With PBEsol, we obtain for B20 RhSi (space group P213) a polycrystalline longitudinal sound velocity of 6.637 km s⁻¹, a transverse sound velocity v_t of the polycrystalline aggregate of 3.352 km s⁻¹ and a Debye temperature derived from elastic moduli of 478.9 K. Calculations on AsGa5P2Sb2 (space group I-4m2, No. 119) (constrained to the In5P2AsSb2 lattice) with PET-MAD-S 1.6 (machine-learned potential) yield a lowest optical phonon frequency at Γ (imaginary shown as negative) of 50.67 cm^-1. With r2SCAN, we obtain for BC8 Si an empirically estimated Vickers hardness of 11.67 GPa, a polycrystalline longitudinal sound velocity of 8.777 km s⁻¹, a transverse sound velocity v_t of the polycrystalline aggregate of 5.511 km s⁻¹ and a Debye temperature derived from elastic moduli of 685.1 K. Experiment gives it a Debye temperature of 517 K (polycrystal, calorimetric, low-temperature heat capacity). Experiment gives Si (Fd-3m) a microindentation hardness of 11.27 GPa and a transverse speed of sound of 5.35 km/s (298 K, isotropic average from elastic moduli). Experiment gives Si (cubic, Fd-3m) a longitudinal speed of sound of 9 km/s. With rVV10, we obtain for AlGaTe3 (space group Cmc2_1, No. 36) an E_form of -0.31 eV per atom. With LDA, we obtain for Cd4SSe2Te (space group Amm2, No. 38) an average volume per atom of 28.2 Å³ per atom. With PBEsol, we obtain for AuLa2LiO2Se2 (space group P-4m2, No. 115) ((001) in-plane biaxial strain of +0.8%) (remark: without LO-TO splitting) an ω_max(Γ) of 427 cm^-1. With PBEsol, we obtain for CdHgSeTe (space group R3m, No. 160) (+3% (0001) biaxial strain, out-of-plane dimension fixed) an energy difference ΔE with respect to the unstrained lattice of 17.21 meV/atom and a ⟨σ_∥⟩ (tension positive) of 2.731 GPa. Calculations on Cs3Li2P2Rb (space group Pm, No. 6) with PBEsol yield a Debye temperature derived from elastic moduli of 137.4 K. Calculations on F6LiRb2Y (space group Fm-3m, No. 225) with mBEEF yield a calculated bandgap of 8.32 eV. With r2SCAN, we obtain for AuIn3Sr2 (space group Cm, No. 8) a cell parameter a of 11.61 Å, a lattice parameter b of 4.915 Å, a lattice parameter c of 7.949 Å, a density ρ of 7.051 g/cm3, a mean nearest-neighbour distance of 3.034 Å and an interaxial angle β in the conventional cell of 131.9 degrees. With r2SCAN, we obtain for HfMg2N4Zr (space group P2/m, No. 10) a min. Zr–1NN distance of 2.215 Å and a first-shell Zr bond distance (max.) of 2.219 Å. With HSE06, we obtain for Ti2TaAl9 (space group Fmmm) (remark: doubtful: it includes the strain energy of another functional's geometry) an E_form of -0.43 eV per atom.